Calculated properties

[LDA] SnSi2CGe2 in P3m1, P = 4 GPa: DOS within ~0.2 eV of E_F = 0.314 states/eV per atom
[PBE+D3] SnGe9 in Imm2 (remark: doubtful): DOS within ~0.2 eV of E_F = 0.039 states/eV per atom
[revPBE+D3(BJ)] In4Ga4SSe7 in P3m1: electron effective mass m* = 0.13 m_0
[RPBE] Cd7S2Se5 in Immm, Immm ordering, 48% unlike pairs: calculated bandgap energy = 0.0 eV
[rVV10] NaTl-type LiCd: elastic stiffness coefficient c44 = 29.52 GPa, Poisson's ratio (Hill) = 0.336
[vdW-DF-C09] CdCl2-type CoCl2 in R-3m, +1.6% strain along the [11-20] axis, no transverse cell relaxation: calculated bandgap energy = 0.0 eV; vs measured: unstrained CoCl2 (R-3m): optical gap 3.35 eV (single crystal, charge-transfer absorption edge)
[SevenNet-0 (machine-learned potential)] W2MoCrN4 in P-3m1 (remark: without LO-TO splitting): highest optical phonon frequency at Γ = 575 cm⁻¹
[LDA] W2SeTe3 in C2/m: bulk elastic modulus = 55 GPa
[Stillinger-Weber (force field)] Cd2Hg2S3Te in P3m1 (remark: without LO-TO splitting): highest optical phonon frequency at Γ = 357 cm⁻¹
[GGA-PBEsol] Sr2CaF6 in Immm, biaxially strained by +3.6% in the (001) plane: longest F bond length in the first coordination shell = 3.125 angstrom, out-of-plane strain normal to (001) = -2.885 %
[r²SCAN] WMoS4, atomically thin sheet, under an in-plane biaxial strain of -1%: E_vac − E_CBM = 4.0 eV
[GGA-PBEsol] Y3Sc2InN6 in Pm: volume = 13 A^3/atom
[r²SCAN] Cu3VO4 in I-42m: volume = 11 A^3/atom
[MACE-MPA-0 (machine-learned potential)] CaSc2ZrO6 in R32: frequency of the lowest Γ-point optical mode (negative values denote imaginary frequencies) = -254.6 cm⁻¹
[PET-OMat-S (machine-learned potential)] TiMoCr2 in Fm-3m (remark: without LO-TO splitting): highest optical phonon frequency at Γ = 295 cm⁻¹
[GGA-PBEsol] Li2BiNbO6 in R-3 (remark: doubtful: it includes the strain energy of another functional's geometry): heat of formation = -1.9 eV atom⁻¹
[GGA-PBE] Hf2SnSiO8 in I-4m2: hole conductivity effective mass (directional harmonic mean) = 3.572 m_0, polycrystalline shear modulus in the Voigt-Reuss-Hill approximation = 61.33 GPa, isotropic Young's modulus in the Voigt–Reuss–Hill (VRH) scheme = 166.6 GPa, elastic stiffness coefficient c11 = 272.7 GPa, elastic stiffness coefficient c12 = 147.8 GPa
[r²SCAN] alpha-Ga (remark: doubtful): avg. Fermi velocity v_F = 8.269 10⁵ m/s
[GGA-PBE] Cd3S2Te in P3m1: lattice parameter along the a axis = 4.346 angstrom, lattice parameter c = 10.71 angstrom, crystal density = 5.014 g cm⁻³, mean nearest-neighbour distance = 2.609 angstrom
[GGA-PBE] InGa3N4 in P3m1: hole conductivity effective mass (directional harmonic mean) = 0.340 m_0
[GGA-PBE] HfZr4CN4 in R-3m, uniaxial [0001] strain of +1.5%: DOS within ~0.2 eV of E_F = 0.296 states/eV per atom
[SCAN] Sr2RuSnO6 in P4/mmm, at 2 GPa (remark: not the ground state; doubtful): spin polarization near E_F = -95.14 %, maximum local spin moment = 1.401 μB
[GGA-PBEsol] Ni2Au2In3Sn3 in P3m1, +1.6% biaxial strain in the (10-10) plane: volume = 21 A^3/atom
[GGA-PBEsol] CuPt-ordered GaAlAs2, uniaxial [0001] strain of -3%: strain-induced change in total energy = 8.252 meV per atom, axial stress under uniaxial loading (tensile positive) = -3.792 GPa
[r²SCAN+D3(BJ)] Al3P2Sb in P3m1: calculated bandgap energy = 0.5 eV
[GGA-PBEsol] B2NP in Ima2 (remark: doubtful: it includes the strain energy of another functional's geometry): energy difference ΔE with respect to the R3m ordered configuration = -13.58 meV per atom
[GFN1-xTB (tight binding)] Mo4S5Se3 in P3m1 (remark: doubtful: it relaxed to a cell whose proportions differ from the given one's by over 8%): calculated minimum direct energy gap = 0.410 eV
[SevenNet-0 (machine-learned potential)] TiRu2Al in P4/mmm, uniaxial [001] strain of +3%: frequency of the lowest Γ-point optical mode (negative values denote imaginary frequencies) = 109.0 cm⁻¹
[GGA-PBEsol] KPdS6I in P312: heat of formation = 0.1 eV atom⁻¹
[GGA-PBEsol] MoFeSn in P6_3/mmc, biaxially strained by -1% in the (0001) plane: out-of-plane strain normal to (0001) = 0.737 %
[rSCAN] HfFeSe in F-43m: calculated bandgap energy = 0.0 eV
[GGA-PBE] Ga3AlN4 in P3m1: Debye temperature (elastic) = 662.9 K